We ran optB88-vdW on B4 magnesium selenide (11-20) (10.5 Å thick layer) and found that its computed E_gap is 3.03 eV. In the lab, bulk MgSe (zincblende, F-43m) shows a band gap of 4.0 eV.
When GaAlN2 (Pmn21) is calculated with GGA-PBE, the lattice parameter a is 3.172 angstrom, the lattice constant b is 5.495 angstrom, the unit cell dimension c is 5.136 angstrom, the mass density is 4.627 g/cm³, the average nearest-neighbor distance ⟨dNN⟩ is 1.915 angstrom and the min. internuclear distance is 1.895 angstrom.
When Ca substituting for Sr in Sr2TiSnO6 (I4/m) (1 in 8) is calculated with GGA-PBE, the lattice parameter a is 5.638 angstrom, the unit cell dimension c is 8.107 angstrom, the average bond length at the dopant site (12 nearest neighbors) is 2.818 angstrom and the relative change in mean atomic volume is -0.696 %.
We ran GGA-PBEsol on hexagonal chromium disilicide and found that its lattice parameter a is 4.367 angstrom and its unit cell dimension c is 6.315 angstrom. In the lab, it shows a = 4.442 Å (hexagonal).
We ran GGA-PBE on a sheet of Si and found that its average nearest-neighbor distance ⟨dNN⟩ is 2.252 angstrom, its distance between the outermost atomic planes is 0.000 angstrom and its average distance between Si and its 3 nearest neighbours is 2.252 angstrom.
When In substituting for Zn in Zn4SnSiO8 (I-4) (1 in 8) is calculated with GGA-PBEsol, the lattice parameter a is 7.247 angstrom, the unit cell dimension c is 6.681 angstrom, the average bond length at the dopant site (4 nearest neighbors) is 2.124 angstrom and the relative change in mean atomic volume is 1.600 %.
We ran GGA-PBE on WGeSi (100) (Cmmm) (7.0 Å thick layer) and found that its work function is 4.37 eV.
We ran vdW-DF-C09 on the (100) surface plane of hafnium zirconate (HfZrO4) (I-4m2) (6.0 Å thick layer) and found that its computed Eg (direct) is 3.765 eV.
We ran HSE06 on the V(Zn)^0 defect in zinc silicon nitride (ZnSiN2) (R3m) (supercell of 28 atoms) (remark: doubtful) and found that its computed width of the largest electronic gap close to EF is 1.111 eV and its total spin magnetic moment of the cell is 1.999 μ_B.
We ran MACE-MPA-0 (machine-learned potential) on ZrTaVSi6 (P2) and found that its K0 is 188 GPa.
We ran GGA-PBE on ruthenium oxide (RuO2) (P4_2/mnm) and found that its density of states within about 0.4 eV of the Fermi energy is 0.629 states/eV per atom.
When Na2H8AsPO10 (Pm) is calculated with SCAN (remark: doubtful), the hole conductivity effective mass (directional harmonic mean) is 9.038 m0.
We ran r²SCAN on W3Mo2Ru (Amm2) and found that its density of states within about 0.4 eV of the Fermi energy is 0.792 states/eV per atom.
We ran GGA-PBEsol on SnSi2GeO8 (P-1) and found that its hole conductivity effective mass (directional harmonic mean) is 1.337 m0, its shear modulus (VRH average) is 147.1 GPa, its polycrystalline Young's modulus (Hill) is 367.7 GPa, its ω_max(Γ) of the simulation cell is 842.9 cm-1, its energy of mixing ΔE_mix (reference states: SnSi3O8 and SnGe3O8, both in space group C2/m) is 1.235 meV/atom and its VRH Poisson's ratio is 0.250.
When the (111) surface plane of purple gold (Al2Au) (17.3 Å thick layer) is calculated with GGA-PBEsol, the density of states within about 0.2 eV of the Fermi energy is 0.415 states/eV per atom.
We ran PBE0 on lead zirconate titanate 50/50 (Pb2ZrTiO6) (Pmm2) and found that its computed width of the largest electronic gap close to EF is 4.123 eV and its computed energy separation between the highest filled and lowest empty states is 4.123 eV.
When orthorhombic molybdic oxide is calculated with vdW-DF-C09, the computed E_gap is 1.51 eV. In experiments on it, the band gap is 3.05 eV (orthorhombic layer structure, Pbnm, 298 K).
We ran GGA-PBE on In2Ga2SbP3 (R3m) and found that its mass density is 4.677 g/cm³, its average nearest-neighbor distance ⟨dNN⟩ is 2.475 angstrom, its lattice parameter a is 4.188 angstrom, its unit cell dimension c is 40.94 angstrom, its average distance between P and its 4 nearest neighbours is 2.526 angstrom and its average distance between Sb and its 4 nearest neighbours is 2.680 angstrom.
When the Mo(W) defect in wolfram (W) (Im-3m) (12.5% Mo doping) is calculated with LDA, the lattice parameter a is 3.140 angstrom, the average bond length at the dopant site (8 nearest neighbors) is 2.719 angstrom and the relative change in mean atomic volume is -0.315 %.
When Co3Sn2S2 (R-3m) is calculated with GGA-PBEsol, the largest atomic spin magnetic moment is 0.336 μ_B. When Co3Sn2S2 (R-3m) is measured, the ordered moment is 0.269 μB (rhombohedral shandite-type kagome, for Co, 2 K, neutron powder diffraction).
When GaAlAsSb (11-20) (P3m1) (8.5 Å thick layer) is calculated with HSE06, the CBM depth below vacuum is 3.68 eV.
We ran GGA-PBE on the N(Al)^0 defect in H-phase Ti2AlN (supercell of 32 atoms) and found that its mean outward relaxation of the nearest neighbours around the defect is -0.018 angstrom and its maximum host-atom displacement Δr_max is 0.094 angstrom.
We ran GGA-PBEsol on NaLi5S6 (Amm2) and found that its mass density is 1.987 g/cm³, its average nearest-neighbor distance ⟨dNN⟩ is 2.374 angstrom, its lattice parameter a is 4.984 angstrom, its lattice constant b is 12.02 angstrom, its unit cell dimension c is 6.979 angstrom and its average distance between Na and its 6 nearest neighbours is 2.717 angstrom.
We ran r2SCAN+D4 on LaHg2 (P6/mmm) (with -1% equibiaxial strain applied parallel to (0001)) and found that its density of states within about 0.4 eV of the Fermi energy is 0.672 states/eV per atom.